DFT results

ZrNiSn half-Heusler by r²SCANh -> theoretical band gap 0.90 eV [measured: band gap = 0.5 eV (half-Heusler, single crystal, angle-resolved photoemission spectroscopy)]
kotulskite (PdTe), -1.2% uniaxial deformation along [0001] by r2SCAN -> average volume per atom 21.6 Å³/atom [measured: unstrained PdTe (P63/mmc): volume = 21.17 Å³/atom (diffraction)]
orthorhombic TaW₃ (Cmmm) by LAK -> D(E) averaged from about 0.2 eV below to about 0.2 eV above E_F 0.375 states/eV per atom, average electron speed at the Fermi level 6.935 10⁵ m/s
tetragonal NbCo₂Cu (P4/mmm) by PW91 -> D(E) averaged from about 0.2 eV below to about 0.2 eV above E_F 0.647 states/eV per atom, average electron speed at the Fermi level 1.756 10⁵ m/s
NaTlO2 (R-3m), -3% biaxial strain in the (0001) plane by PBE0@PBE -> theoretical smallest valence-to-conduction band gap at the same k-point 2.684 eV
hexagonal NbCu (P6₃/mmc) by PBEsol -> formation energy 0.58 eV atom⁻¹
3C-SiC, +3% uniaxial deformation along [111] by Vashishta (force field) -> average volume per atom 10.5 Å³/atom [measured: unstrained SiC (F-43m): volume = 10.35 Å³/atom (diffraction)]
AlB2N2P (I-4m2), +2.4% biaxial strain in the (001) plane by r2SCAN -> directional harmonic mean hole mass ⟨1/m_h*⟩⁻¹ 0.404 m_e
rhombohedral LiScS₂ (R-3m), P = 8 GPa by HSE06 -> theoretical smallest valence-to-conduction band gap at the same k-point 3.566 eV
tetragonal K₂PdBr₄ (P4/mmm), +1% uniaxial deformation along [001] by r2SCAN -> strain energy 0.150 meV/atom, σ (uniaxial, tension positive) 0.191 GPa
cubic RbKTe (F-43m) by LDA -> incompressibility 15 GPa
CsK3H4 (Pm-3m) by PBEsol -> incompressibility 13 GPa
tetragonal HfSiO (P4/nmm) by PET-OMAD-S (machine-learned potential) -> average volume per atom 12.8 Å³/atom
CdCl2-type CdBr2 (R-3m), +4.5% uniaxial strain along [11-20], other dimensions held by PBE+D3(BJ) -> mean distance to the closest neighbouring atom 2.781 Å, min. Br–1NN distance 2.781 Å, maximum distance from Br to its first-shell neighbors 2.841 Å
tetragonal ordered Cd₀.₅Zn₀.₅S (P-4m2), P = 2 GPa by r2SCAN -> electron effective mass 0.17 m_e
cubic InP (F-43m), (001) in-plane biaxial strain of -1.5%, no out-of-plane cell relaxation by PBE0@PBE -> theoretical smallest valence-to-conduction band gap at the same k-point 2.143 eV [measured: unstrained InP (cubic (-43m), F-43m): band gap = 1.35 eV]
beta-MgPd3 (Pm-3m) by LDA+SOC -> average volume per atom 14.5 Å³/atom
cubic C (Fd-3m), ε_biax = -2% in the (001) plane by PET-MAD-S 1.6 (machine-learned potential) -> isotropic average of the lattice thermal conductivity tensor at room temperature 2585 W/m·K, phonon thermal conductivity perpendicular to the c-axis at room temperature 2544 W/m·K, c-axis lattice thermal conductivity at room temperature 2666 W/m·K, Tr(κ_L)/3 at room temperature with zero isotopic mass variance 3534 W/m·K [measured: unstrained C (Fd-3m): thermal conductivity = 2200 W/(m K) (300 K); unstrained C (diamond, Fd-3m): thermal conductivity = 2000 W/(m K), thermal conductivity = 19.5 W/(cm K), or 1950 W/(m K) (polycrystal, 298 K, CVD, 0.5 mm thick, 30 um grains, steady-state heat flow)]
rutile-type RuO₂ by PBEsol -> phonon contribution to the basal-plane electrical resistivity at room temperature 39.17 μΩ·cm, c-axis ρ_e-ph at room temperature 40.54 μΩ·cm, electron-phonon coupling parameter 0.929, conduction-electron mean free path at room temperature 4.366 nm [measured: resistivity = 35.2 μΩ cm (rutile, 300 K), resistivity = 36 μΩ cm (along c, 295 K, AC four-probe)]
trigonal Ta₂WCN₂ (P3m1) by PET-MAD-S 1.6 (machine-learned potential) -> C44 203.5 GPa, Poisson's ratio (Hill) 0.205, polycrystalline P-wave velocity 6.074 km s⁻¹, shear sound speed (polycrystalline) 3.699 km s⁻¹, elastic-constant Debye temperature T_D 551.1 K
cubic LaTl (Pm-3m), at the lattice parameters of CaTl by PBEsol -> mean distance to the closest neighbouring atom 3.311 Å, average of the 8 shortest interatomic distances from the La site 3.311 Å
B2 PdIn by PBE -> D(E) averaged from about 0.2 eV below to about 0.2 eV above E_F 0.385 states/eV per atom, average electron speed at the Fermi level 9.255 10⁵ m/s, direction-averaged Drude plasma frequency 7.519 eV, (ρλ)_avg over directions 8.974 10⁻¹⁶ Ω m²
orthorhombic TiMo₃ (Cmmm) by PBE -> D(E) averaged from about 0.2 eV below to about 0.2 eV above E_F 0.873 states/eV per atom, average electron speed at the Fermi level 4.556 10⁵ m/s
β-Sn (I4₁/amd), (001) in-plane biaxial strain of +2.4%, no out-of-plane cell relaxation by r2SCAN (remark: doubtful) -> strain energy 11.53 meV/atom